First-principles data

Task: estimate the DFT-r2SCAN result for spinel tricobalt tetraselenide.
Answer: DOS within ~0.4 eV of EF 0.717 states/eV per atom, isotropic shear modulus μ (Hill approximation) 39.84 GPa, E_VRH 107.2 GPa, elastic constant C11 156.7 GPa, elastic constant C12 93.98 GPa and elastic constant C44 46.76 GPa

Task: estimate the DFT-HSE06 result for ordered Cd0.2Hg0.8Se0.2Te0.8 in #44 (-3% biaxial strain in the (001) plane, other dimensions held).
Answer: theoretical E_gap 0.22 eV

Q: What does DFT-r2SCAN give for W3Ti2Ta3 in #71?
A: The ρ is 14.66 g/cm³, the mean nearest-neighbour distance is 2.733 Å, the a-axis lattice constant is 3.233 Å, the cell parameter along the b axis is 4.537 Å, the unit cell dimension c is 18.37 Å and the Ti-site bond length averaged over the 14 nearest neighbours is 2.989 Å.

Q: What does rVV10 give for C3H9ClPb in #11 (remark: doubtful)?
A: The orientationally averaged effective hole mass (harmonic average) is 2.353 m_e.

Q: What does r2SCAN+rVV10 give for ordered Pb2CdO2Br0.5Cl1.5 in #1 (+0.75% biaxial strain in the (010) plane)?
A: The me* is 0.48 m_e.

Task: estimate the HSE06+D3 result for CdI2-type SiS2 in P-3m1.
Answer: me* 0.38 m_e

Q: What does rSCAN give for Li4HF3 in #221 (-0.75% uniaxial strain along [111])?
A: The orientationally averaged effective hole mass (harmonic average) is 2.136 m_e.

Task: estimate the DFT-r2SCAN result for AlPdCr4S8 in #216 (spins up-up-down-down).
Answer: largest single-site spin moment (m_max) 2.751 μB and energy relative to the ferromagnetically initialized state 37.87 meV per Cr atom

Q: What does DFT-HSE06 give for scheelite-type calcium molybdenum oxide (at 6 GPa)?
A: The theoretical E_gap is 5.01 eV.
As measured, CaMoO4 (tetragonal scheelite, I41/a) at ambient pressure has a band gap of 4.5 eV (single crystal, optical absorption).

Q: What does DFT (LDA) give for Cu2BaO2 in #141 (-1.5% biaxial strain in the (110) plane)?
A: The theoretical E_gap is 1.24 eV.

Task: estimate the vdW-DF-cx result for orthorhombic tungsten diphosphide (+3.6% shear strain between [100] and [001]).
Answer: DOS within ~0.2 eV of EF 0.178 states/eV per atom

Task: estimate the DFT-r2SCAN result for Ag2ScO4 in #88 (-0.75% uniaxial strain along [001]).
Answer: average volume per atom 11.5 Å3/atom

Task: estimate the PET-OMat-S (machine-learned potential) result for YSn2 in I41/amd.
Answer: E_f -0.37 eV atom⁻¹
Experiment gives YSn2 (Cmcm) a formation enthalpy of -194.5 kJ/mol (direct isoperibol calorimetry).

Task: estimate the DFT-HSE06 result for CdMn3Se2Te2 in R3m (at 0.5 GPa) (remark: not the ground state).
Answer: largest single-site spin moment (m_max) 4.664 μB

Q: What does r2SCAN+D3(BJ) give for Al2Zn2S2Se3 in #164?
A: The elastic constant C33 is 56.30 GPa, the elastic constant C44 is 13.43 GPa and the ν_VRH is 0.267.

Q: What does TM give for Mn2FeAl in Fm-3m (remark: not the ground state)?
A: The average volume per atom is 12.1 Å3/atom.